DFT results

GGA-PBE gives bixbyite In2O3 (space group Ia-3) a volume of 13.6 Å³/atom. As measured, In2O3 (Ia-3) has a volume of 12.94 Å³/atom (diffraction). PET-OMat-S (machine-learned potential) predicts that orthorhombic CrHfN2 (space group Imm2) has a volume of 10.5 Å³/atom. GGA-PBEsol predicts that Al3PAs2 (space group P3m1) has a mean electron effective mass of 0.31 m_e. r²SCAN+D3(BJ) predicts that Al3B5N8 (space group Amm2) (at 2 GPa) has a longest distance from B to its first shell of neighbours of 1.516 Å and a change in volume of -5.433 %. PET-OMAD-S+D3(BJ) (machine-learned potential) predicts that tetragonal ordered Cd0.8Hg0.2Te (space group I-4) (-1% biaxial strain in the (001) plane) has an energy relative to the unstrained cell of 0.659 meV/atom and a mean in-plane stress, positive in tension of -0.335 GPa. PBE+D3(BJ) gives 1T-HfS2 (space group P-3m1) (+2% uniaxial strain along [11-20]) a lattice constant a of 3.606 Å, a lattice constant c of 5.737 Å, a density of 6.163 g/cm³, a mean distance to the nearest neighbour of 2.531 Å, a shortest distance from S to its first shell of neighbours of 2.531 Å and a longest distance from S to its first shell of neighbours of 2.548 Å. Experimentally, unstrained HfS2 (CdI2 type, P-3m1) has a = 3.635 Å. Experimentally, unstrained HfS2 (P-3m1) has a density of 6.03 g/cm³. GGA-PBEsol predicts that rhombohedral As2EuPd4Zr (space group R-3m) (at 2 GPa) has a largest spin moment on one atom of 6.468 μB. HSE06+SOC predicts that tetragonal AsHZn2 (space group P4/mmm) has a computed band gap of 0.00 eV. PBE0 gives tetragonal Gd2O2Te (space group I4/mmm) a net magnetic moment of 2.80 μB/atom. optB88-vdW predicts that rock salt AsLa (space group Fm-3m) (+1.5% uniaxial strain along [110]) has a computed band gap of 0.00 eV. GGA-PBEsol gives monoclinic O10Ta3V (space group Pm) (+1.6% biaxial strain in the (001) plane, other dimensions held) (remark: doubtful) an energy relative to the unstrained cell of 7.596 meV/atom. PBE+D3(BJ) predicts that trigonal AlB3N2P2 (space group P3m1) (at 0.5 GPa) has a density of states within about 0.2 eV of the Fermi level of 0.157 states/eV per atom. GGA-PBEsol predicts that rhombohedral ordered ZnSe0.4Te0.6 (space group R3m) has a computed band gap of 0.41 eV. PBE+D3(BJ) predicts that AgCl6Cs2In double perovskite (remark: doubtful) has a hole mass (harmonic mean over directions) of 0.689 m_e. r²SCAN predicts that orthorhombic Br3La2N (space group Ibam) (at 3 GPa) has a lattice constant a of 7.104 Å, a lattice constant b of 14.02 Å, a lattice constant c of 6.276 Å, a density of 5.649 g/cm³, a mean distance to the nearest neighbour of 2.704 Å and a mean distance from the La site to its 2 nearest neighbours of 2.362 Å. PET-OMAD-S (machine-learned potential) gives rhombohedral Ga6InSb7 (space group R3m) a lowest optical phonon at the zone centre (negative if imaginary) of 23.02 cm⁻¹. GFN1-xTB (tight binding) gives monoclinic ordered Sn0.25Ge0.125Si0.625 (space group Cm) (+0.8% uniaxial strain along [001]) a volume of 24.4 Å³/atom. TASK predicts that orthorhombic AlGa2In2N5 (space group C2221) (-0.5% uniaxial strain along [010]) has a hole mass (harmonic mean over directions) of 0.424 m_e. PBE+D3(BJ) predicts that rock salt AlAs (space group Fm-3m) has a bulk modulus of 90 GPa. When AlAs (F-43m) is measured, the bulk modulus is 75.3 GPa. r²SCAN predicts that hexagonal Al3Sc2Ta2 (space group P6/mmm) (remark: doubtful: it includes the strain energy of another functional's geometry) has a formation energy of -0.38 eV/atom. HSE06@PBE gives CuPt-ordered Ga2PAs (space group R3m) (+1.5% uniaxial strain along [11-20]) a computed band gap of 1.38 eV. Measurements on unstrained GaP0.5As0.5 (alloy, F-43m) find a band gap of 2.05 eV. LAK gives AuTlSe2 (space group I-4m2) a density of states within about 0.2 eV of the Fermi level of 0.717 states/eV per atom and a mean Fermi velocity of 3.852 10⁵ m/s. GGA-PBE gives orthorhombic HfO6Si2 (space group C222) a volume of 17.2 Å³/atom. GGA-PBEsol gives tetragonal Ba2Sb (space group I4/mmm) a density of 5.364 g/cm³, a mean distance to the nearest neighbour of 3.518 Å, a lattice constant a of 5.114 Å, a lattice constant c of 18.77 Å and a mean distance from the Ba site to its first shell of neighbours of 3.627 Å. Measurements on Ba2Sb (I4/mmm) find a density of 5.23 g/cm³ (La2Sb type, X-ray diffraction) and a = 5.22, c = 18.46 Å (La2Sb type, X-ray diffraction). r²SCAN predicts that MoPd2NiGe2 (space group P-4m2) (-2.4% biaxial strain in the (100) plane) has a volume of 14.7 Å³/atom. rev-vdW-DF2 gives monoclinic Ge3SSe3Sn (space group Pm) (+3.6% uniaxial strain along [010]) an energy relative to the unstrained cell of 4.656 meV/atom and a uniaxial stress, positive in tension of 1.723 GPa. HSE03 predicts that trigonal MnNiSe2 (space group P-3m1) (at 2.5 GPa) has a net magnetic moment of 0.75 μB/atom. GGA-PBEsol gives hexagonal CSi (space group P-6m2) a density of states within about 0.2 eV of the Fermi level of 0.291 states/eV per atom, a mean Fermi velocity of 10.81 10⁵ m/s and an energy relative to the R3m structure of 1239 meV/atom. PBE+D3(BJ) predicts that TaPtSe4 (space group P2/m) has a lattice constant a of 5.739 Å, a lattice constant b of 3.627 Å, a lattice constant c of 6.246 Å, a density of 8.837 g/cm³, a mean distance to the nearest neighbour of 2.556 Å and a β of the conventional cell of 90.52 °. LDA predicts that orthorhombic H2SnV2Zr (space group Pmm2) has a density of states within about 0.2 eV of the Fermi level of 0.582 states/eV per atom. GGA-PBE gives monoclinic MgO3Zr (space group Cm) (-3.6% biaxial strain in the (001) plane, other dimensions held) (remark: doubtful) a mean electron effective mass of 1.39 m_e. GGA-PBEsol predicts that cubic Ag (space group Im-3m) has a mean Fermi velocity of 13.73 10⁵ m/s, an elastic constant C11 of 107.9 GPa, an elastic constant C12 of 118.9 GPa and an elastic constant C44 of 67.57 GPa.